Computed values

| formula | space group | case | measured | functional | remark | cell volume per atom [A^3/atom] |
|---|---|---|---|---|---|---|
| Ba2CuO2Se | P4/mmm | - | - | r²SCAN+rVV10 | - | 19.8 |
| ScZn3GaS6 | R3m | - | - | PBEsol | - | 19.8 |
| In2Al2PAs3 | Pmm2 | - | - | r²SCAN+D4 | - | 24.6 |
| Ca2N2Ni | I4/mmm | - | volume 15.56 Å³/atom (297 K, diffraction) | r²SCAN+rVV10 | - | 15.1 |
| CoLa3Sb | Pm-3m | - | - | HSE06 | - | 29.2 |
| C2Fe2La | Fmmm | - | - | r2SCAN | - | 12.3 |
| ordered Cd0.25Mg0.75Se | Pmm2 | - | - | SevenNet-0 (machine-learned potential) | - | 27.7 |
| Al2B2NP3 | C2 | - | - | LDA | - | 12.9 |
| InSbSn | F-43m | - | - | HISS+SOC | - | 30.5 |
| ClSe2 | C2/m | - | - | rVV10 | - | 25.8 |
| Ge5Sn | P3m1 | - | - | LDA | - | 23.7 |
| MgCaAuAg | F-43m | - | - | r²SCAN+SOC | - | 20.9 |
| CoTa5 | C2/m | - | - | r2SCAN | - | 16.7 |
| sulphur | Cmme | - | S (Fddd): volume 25.52 Å³/atom (diffraction) | LDA | doubtful: it relaxed to a cell whose proportions differ from the given one's by over 8% | 21.6 |
| AuIn2 | Fm-3m | +1.5% uniaxial strain along [110] | unstrained AuIn2 (Fm-3m): volume 22.91 Å³/atom (diffraction) | PBEsol+D3 | - | 22.6 |
| magnesium telluride | R3m | - | MgTe (P63mc): volume 33.00 Å³/atom (diffraction) | r²SCAN-L | - | 33.3 |